Sr2Cu [Fm-3m, no. 225], on the lattice of Sr2Rh by rev-vdW-DF2 -> calculated band gap 0.00 eV
CrMn2Ru [Fm-3m, no. 225], on the lattice of CrMn2Ni by OFR2 (remark: doubtful) -> calculated band gap 0.00 eV
Ge3Si7 [R3m, no. 160], -0.75% biaxial strain in the (0001) plane by r²SCAN-L -> calculated band gap 0.65 eV [lab value: Si0.70Ge0.30 (alloy, amorphous): optical gap = 1.5 eV (film, hydrogenated (a-Si1-xGex:H))]
boron arsenide (BAs) [R-3m, no. 166] by GW (G₀W₀@PBEsol) -> calculated band gap 0.94 eV [lab value: BAs (cubic, F-43m): band gap = 1.81 eV]
Hg3Al3Sb3SO2 [Cm] by r²SCAN+D3(BJ) -> calculated band gap 0.56 eV
La3AlO [Pm-3m, no. 221], +3.38% shear strain between [110] and [001] by HSE06 hybrid DFT -> calculated band gap 0.00 eV
Ba2SeH2 [P-3m1, no. 164] by DD-r²SCANH -> calculated band gap 3.73 eV
ZrIrSb [F-43m, no. 216] by DD-RSH-CAM -> calculated band gap 1.89 eV [lab value: optical gap = 1.9 eV (diffuse reflectance)]
silicon phosphide (SiP) [R-3m, no. 166] by evGW0@PBEsol -> calculated band gap 1.07 eV [lab value: SiP (Cmc21): band gap = 1.71 eV]
Ge3Si5 [R3m, no. 160], on the lattice of Sn3Si5 by HISS+SOC -> calculated band gap 1.06 eV
Y2Ga [I4/mmm] by AM05 -> calculated band gap 0.00 eV
AlAsO4 [I41/amd] by DD-RSH-CAM -> calculated band gap 6.90 eV
BaNiF6 [R-3m], +2% uniaxial strain along [1-100] by HSE06 hybrid DFT -> calculated band gap 3.88 eV
Nb3Sb [Pm-3n], at 4 GPa by rSCAN -> calculated band gap 0.00 eV [lab value: Nb3Sb (Pm-3n) at ambient pressure: band gap = 0 eV (a metal, no gap)]
rock-salt tantalum monocarbide [Fm-3m, no. 225], +0.75% shear strain between [001] and [110] by HSE12s -> calculated band gap 0.00 eV
YInS3 [Pnma, no. 62] by DFT (PBEsol) -> calculated band gap 1.68 eV
SrCaTe2 [R-3m, no. 166] by r2SCAN meta-GGA -> calculated band gap 2.04 eV
Ta2AuGa [Cmm2] by optB88-vdW -> calculated band gap 0.00 eV
NaSrIrH6 [P3m1, no. 156] by DFT (PBEsol) -> calculated band gap 2.58 eV
Fe2NiPb [F-43m, no. 216] by HSE06 hybrid DFT -> calculated band gap 0.00 eV
CdGeP2 [P-4m2] by HSE06 hybrid DFT -> calculated band gap 0.48 eV [lab value: CdGeP2 (I-42d): band gap = 1.72 eV]
AsOF [Pna21], +3% uniaxial strain along [001] by HSE06+D3(BJ) -> calculated band gap 5.41 eV
HfSnO4 [Cmmm], at 6 GPa by N12-SX -> calculated band gap 4.59 eV
B20 rhodium germanide [P213, no. 198] by HSE06 hybrid DFT -> calculated band gap 0.00 eV [lab value: band gap = 0 eV (metallic, no gap)]
GeNb3C3Sn [Pmm2, no. 25] by HSE06 hybrid DFT -> calculated band gap 0.00 eV
Ti7GaN2 [Fm-3m, no. 225] by HSE12s -> calculated band gap 0.00 eV
K3VO4 [I-42m], -1% biaxial strain in the (001) plane by HSE06 hybrid DFT -> calculated band gap 5.20 eV
HfTi2N2 [Immm, no. 71] by HISS -> calculated band gap 0.00 eV
TiSn3S5Se3 [P3m1, no. 156] by rVV10 -> calculated band gap 0.24 eV
FrBiN2 [Fd-3m, no. 227] by HSE06 hybrid DFT -> calculated band gap 0.00 eV
BaB2SnO6 [R-3, no. 148] by r2SCAN meta-GGA -> calculated band gap 4.58 eV
B2PSb [R3m], +2% uniaxial strain along [11-20], other dimensions held by M06-SX -> calculated band gap 0.75 eV